DFT results

With DFT-LDA, we obtain for alpha-tungsten a mean atomic volume of 15.4 Å³/atom. In the lab, W (Im-3m) shows a volume of 15.85 Å³/atom (diffraction). With PET-OMAD-S+D3(BJ) (machine-learned potential), we obtain for InGaS2 (R3m, rhombohedral) a mean atomic volume of 22.2 Å³/atom. With PET-MAD-S 1.6 (machine-learned potential), we obtain for hexagonal indium nitride a mean atomic volume of 15.5 Å³/atom. Measurements on InN (P63mc) find a volume of 15.39 Å³/atom (diffraction). With PET-OMat-S+D3(BJ) (machine-learned potential), we obtain for hexagonal lanthanum oxide a mean atomic volume of 16.2 Å³/atom. Experimentally, La2O3 (Ia-3) has a volume of 18.62 Å³/atom (diffraction). With DFT (PBEsol), we obtain for NiAl2 (P-3m1) a mean atomic volume of 13.6 Å³/atom. With PET-OMat-S (machine-learned potential), we obtain for Nb2CoInS2 (Pm, monoclinic) a mean atomic volume of 16.7 Å³/atom. With PET-OMat-S (machine-learned potential), we obtain for Ba2GeO4 (Pnma) (at 6 GPa) a mean atomic volume of 16.3 Å³/atom. Calculations on BaSrTi2O6 (Cm) with r2SCAN meta-GGA yield a mean atomic volume of 12.5 Å³/atom.